* α-carbon tetrafluoride, at 1 GPa: MS2 calculated electronic band gap 10.2 eV
* α-Al₄SiC₄, -1% biaxial strain in the (0001) plane: HSE06 lattice constant a 3.236 angstrom, lattice parameter c 21.73 angstrom, ρ 3.101 g/cm^3, mean nearest-neighbour (NN) spacing 1.928 angstrom, distance from aluminum to the closest atom in its first coordination shell 1.898 angstrom, longest Al bond length in the first coordination shell 2.127 angstrom; vs measured: unstrained Al4SiC4 (hexagonal, P63mc): density = 3.03 g/cm³; unstrained Al4SiC4 (8H, P63mc): a = 3.277, c = 21.676 Å (X-ray diffraction)
* CoPt2Ni5 in I4/mmm, -1.5% uniaxial strain along [001]: PET-OMat-S (machine-learned potential) volume per atom 12 Å^3/atom
* ZrSe3 in P21/m, +1% biaxial strain in the (001) plane: rev-vdW-DF2 volume per atom 24 Å^3/atom; vs measured: unstrained ZrSe3 (P21/m): volume = 23.74 Å³/atom (diffraction)
* C₂H₆Br₅SeTa in Cmc2₁, at 4 GPa: RS-DDH calculated electronic band gap 3.1 eV
* Ta₂MnNi in P4/mmm, on the lattice of Ta2MnRu: PBEsol DOS within ~0.2 eV of E_F 0.996 states/eV per atom, average Fermi velocity 2.995 10⁵ m/s
* Au2RuBr6 in R-3: r2SCAN+rVV10 formation enthalpy -0.4 eV atom⁻¹
* Hg₃Mg₅S₇Se in P3m1, +2% biaxial strain in the (0001) plane: PBEsol volume per atom 25 Å^3/atom